First-principles data

Calculations on Hf2HgI2Br2 (C2/m) with LDA yield a volume of 28.2 Å³ per atom.
With r2SCAN, we obtain for Rb2SiH6 (Fm-3m) a volume of 14.8 Å³ per atom.
Calculations on B2 CoSi with PET-OMat-S (machine-learned potential) yield a volume of 10.8 Å³ per atom.
Calculations on TiMo2Se6 (No. 156) (-0.5% equibiaxial strain in (0001)) with GFN1-xTB (tight binding) (remark: doubtful: it relaxed to a cell whose proportions differ from the given one's by over 8%) yield a volume of 19.7 Å³ per atom.
Calculations on NbPt2 (No. 63) with r2SCAN yield a volume of 16.2 Å³ per atom. In experiments on NbPt2 (Immm), the volume is 15.60 Å³/atom (diffraction).
Calculations on TlAsTe2 (No. 160) with WC yield a volume of 29.5 Å³ per atom.
Calculations on ScVB4 (No. 191) with PBEsol yield a volume of 8.6 Å³ per atom.
Calculations on Ti6Ga2O (Fm-3m) with LDA yield a volume of 14.0 Å³ per atom.